compound & symmetry & system & method & remark & result & experiment \\
\hline
hexagonal Zr$_3$Li & P6$_3$/mmc & - & r2SCAN+SOC & - & formation energy 0.27 eV per atom & - \\
tetragonal CdPb$_4$S$_3$Se$_2$ & I4mm & +1.5% biaxial strain in the (110) plane & DFT-PBEsol & doubtful: the gap is so narrow that the bands may be crossed or inverted & theoretical smallest direct gap 0.471 eV & - \\
tetragonal Cu$_2$AgI$_4$ & P$\bar{4}$2m & -1.2% biaxial strain in the (001) plane & r2SCAN+SOC & - & theoretical band gap 0.00 eV & - \\
monoclinic AgBaI$_2$Br & C2 & - & hybrid DFT (HSE06) & - & formation energy -1.51 eV per atom & - \\
γ-TaNO & - & -3% uniaxial strain along [001] & DFT (r2SCAN) & - & lattice constant a 13.10 Å; lattice constant b 3.875 Å; lattice constant c 6.520 Å; density 8.786 g/cm³; mean distance to the nearest neighbour 1.938 Å; shortest distance from Ta to its first shell of neighbours 1.887 Å & TaNO (C2/m): a = 12.931, b = 3.874, c = 6.698 Å (powder X-ray diffraction, on the paper's own axes) \\
Zr2PdSb3 & P-4m2 & +1.5% biaxial strain in the (001) plane & PET-OMat-S (machine-learned potential) & - & energy relative to the unstrained cell 4.262 meV/atom; mean in-plane stress, positive in tension 1.936 GPa & - \\
tetragonal CdSe (cadmium selenide) & P4$_2$/mnm & +3.6% shear strain between [110] and [001] & WC & without LO-TO splitting & highest zone-center phonon 206 cm⁻¹ & - \\
cubic SnAuSb & F$\bar{4}$3m & - & revTPSS & - & volume 25.5 Å³ per atom & - \\
Rb2PbSb2 & Ibam & - & HISS & - & theoretical smallest direct gap 1.078 eV; hole mass (harmonic mean over directions) 0.557 m_e & - \\
monoclinic Sr$_2$Sb$_2$O$_2$S$_3$ & C2/m & +2.4% biaxial strain in the (001) plane, other dimensions held & DFT (r2SCAN) & without LO-TO splitting & highest zone-center phonon 641 cm⁻¹ & - \\
triclinic AgTiF$_6$ & P$\bar{1}$ & - & MACE-MPA-0 (machine-learned potential) & - & volume 16.2 Å³ per atom & volume 14.10 Å³/atom (diffraction) \\
CdSiN2 & I-42d & - & DFT (LDA) & - & highest zone-centre vibration of the computed cell 917.3 cm⁻¹ & - \\